DFT results

compound, symmetry, system, theory, remark, result, measured
SnZnTe2, I4/mcm, -, LDA, -, energy of formation 0.1 eV/atom, -
FeCo2Ni, P4/mmm, -, LDA, -, density of states within about 0.2 eV of the Fermi level 1.175 states/eV per atom; mean Fermi velocity 2.449 10⁵ m/s; spin polarisation near the Fermi level -17.62 %; largest spin moment on one atom 2.321 μB, -
ordered SnS0.5Se0.5Te, P3m1, -, revPBE, -, density of states within about 0.2 eV of the Fermi level 0.379 states/eV per atom, -
Na6SbBi, P-6m2, -1% uniaxial strain along [0001], PET-MAD-S 1.6 (machine-learned potential), -, volume 30 Å³/atom, -
GeSc2Se2Te2, Pmm2, +1.5% biaxial strain in the (010) plane, PBE, doubtful: the gap is so narrow that the bands may be crossed or inverted, computed band gap 0.1 eV, -
Mn2NiCuSb2, R3m, +1.6% uniaxial strain along [0001], PBEsol, -, "density of states within about 0.2 eV of the Fermi level 0.389 states/eV per atom; spin polarisation near the Fermi level -3.42 %; largest spin moment on one atom 3.865 μB; energy relative to the unstrained cell 1.637 meV/atom; uniaxial stress, positive in tension 2.053 GPa", -
CoCuIn3, P3m1, -, PBEsol, doubtful: it includes the strain energy of another functional's geometry, energy of formation 0.0 eV/atom, -
cubic SrTiO3, Pm-3m, -, GW (G0W0 from PBE), -, computed smallest direct gap 3.750 eV, smallest direct gap 3.85 eV (spectroscopic ellipsometry at room temperature)
Nb4TaN5, P-6m2, +2% uniaxial strain along [0001], PBEsol, -, lattice constant a 2.922 Å; lattice constant c 14.59 Å; density 9.586 g/cm³; mean distance to the nearest neighbour 2.228 Å; shortest distance from N to its first shell of neighbours 2.226 Å; longest distance from N to its first shell of neighbours 2.237 Å, -
low-cristobalite gallium phosphate, -, +1.6% uniaxial strain along [010], B3LYP, -, computed band gap 6.7 eV, unstrained GaPO4 (P3121): band gap 7.1 eV
ordered Hg0.5Zn0.5Te, P-4m2, -, PBEsol, -, energy relative to the Pm structure -190.2 meV/atom, -
Fe4Co3Mn, Cmmm, -, r2SCAN, -, net moment 2.5 μB/atom, -
ordered Ta0.5Nb0.5As0.5P0.5, Imm2, +0.8% uniaxial strain along [010], PBEsol, -, volume 16 Å³/atom, -
Ag2Cu2Al, R3m, +3.6% uniaxial strain along [0001], PET-MAD-S 1.6 (machine-learned potential), -, volume 15 Å³/atom, -
WSe2, -, sheet, PBE, doubtful, mean electron mass 0.59 m_e, -
ordered Sr0.5Ca0.5Al2Si2, P2/m, -1% biaxial strain in the (001) plane, PBE, -, longest distance from Al to its first shell of neighbours 2.603 Å; strain normal to the (001) plane 0.598 %, -